Calculated properties

Crystal	Symmetry	System	Method	Remark	net magnetic moment μ [μB/atom]	expt.
calcite-type TiBO3	R-3c	-	PBEsol	-	0.2	-
lanthanum iron germanide LaFeGe	P-62m	on the lattice of ScFeGe	PBEsol	-	0.3	-
Fe-Co-Ni compound Fe2CoNi	P4/mmm	+1% uniaxial strain along [001], other dimensions held	LAK	-	2.1	-
GdHfMn4	P63/mmc	-	PBE+U	-	0.6	-
Co3Cu3Sn2	R-3m	-	LDA	-	0.3	-
GdTlVO4	Pnma	-	PBE+U	-	1.1	-
Mg2MnP2O8	P21/c	-	PBE+U	-	0.0	-
lanthanum manganese iron oxide La2MnFeO6	R-3	-1% uniaxial strain along [0001]	LDA	not the ground state	0.1	-
lanthanum titanium vanadium oxide La2TiVO6	P4/mmm	-	r2SCAN	-	0.2	-
TiNbO4	Pca21	-3.6% biaxial strain in the (100) plane	r2SCAN	-	0.2	-
Mn3S2Te	P3m1	on the lattice of Cd3S2Te	PBE	-	2.5	-
vanadium sulfide VS2	-	2D slab	PBEsol	-	0.2	-
vanadium oxide VO	I4/mmm	+3.6% shear strain between [110] and [001]	PBE	-	0.0	-
K3MnB2O6	Pnnm	-	r2SCAN	-	0.3	-
strontium ruthenium tin oxide Sr2RuSnO6	C2/m	+4.5% shear strain between [010] and [001]	LDA	-	0.2	-
potassium chromium arsenide KCrAs	P4/nmm	-	r2SCAN	-	0.0	-
V3PtSi4	Pm	-	PBE	-	0.1	-
europium sulfide EuS	Fm-3m	-	PBE	-	3.5	saturation moment per atom 3.44 μB (rock-salt)
Mn-Al-Sn compound MnAlSn	P4/nmm	-	PBEsol	-	0.6	-
calcium manganese oxide Ca3Mn2O8	R-3m	-	PBEsol	-	0.3	-
Ru-Co-Cu compound Ru3Co6Cu5	P3m1	+1% uniaxial strain along [0001]	PBEsol	-	0.5	-
Ru-Cu compound Ru2Cu	P4/mmm	on the lattice of Al2Cu	PBE	-	0.0	-
calcium lanthanum nickel oxide CaLaNi2O6	Fm-3m	-	PBE	-	0.1	-
iron zinc oxide FeZn3O4	Pmn21	-	r2SCAN	-	0.5	-
strontium manganese zinc antimonide SrMnZnSb2	Pnma	-	PBE	-	0.0	-
cadmium manganese telluride Cd3MnTe4	Pmm2	-	LDA	-	0.0	-
MnCd2Zn5O8	P3m1	-	PBEsol	-	0.3	-
Nd2VCrO6	P4/mmm	at 8 GPa	PBE	-	1.1	-
Heusler Ni2MnSb	Fm-3m	-	PBEsol	-	1.0	saturation moment per atom 0.88 μB (L21, spontaneous magnetisation at 4.2 or 5 K)
Mn-Co-Pd compound MnCoPd2	Pmmm	+1.2% biaxial strain in the (100) plane	PBE	-	1.6	-
Fe2TaNbO8	Imm2	-	PBE+U	not the ground state	0.8	-
spinel ZnCr2S4	Fd-3m	-1% uniaxial strain along [001]	WC	-	0.9	unstrained ZnCr2S4 (Fd-3m): saturation moment per atom 0.8571 μB (single crystal, in a saturating field, 1.5 K, pulsed-field magnetisation)